Calculated properties

| Formula | Space group | System | Functional | Mean atomic volume [Å³/atom] | expt. |
|---|---|---|---|---|---|
| ZnS | P63mc, hexagonal | external pressure of 10 GPa | PET-MAD-S 1.6+D3(BJ) (machine-learned potential) | 17.4 | ZnS (16-layer polytype, P63mc) at ambient pressure: volume = 19.78 Å³/atom (diffraction) |
| Ga5InPSb5 | P3m1, trigonal | - | PET-OMat-S (machine-learned potential) | 29.5 | - |
| VBaO2H | P4/mmm, tetragonal | - | AM05 | 12.3 | - |
| C12H16NiO2Te8 | P-1 | - | HSE06+D3(BJ) | 13.9 | - |
| TaMoS2Se2 | R3m | - | rev-vdW-DF2 | 19.7 | - |
| Ge3Sn2SeTe4 | Cm | - | DFT (r2SCAN) | 29.2 | - |
| Hg2ZnS2Se | Cmc21, orthorhombic | - | hybrid DFT (HSE06) | 24.9 | - |
| Ni5Ti | C2/m, monoclinic | - | MACE-MPA-0 (machine-learned potential) | 11.6 | - |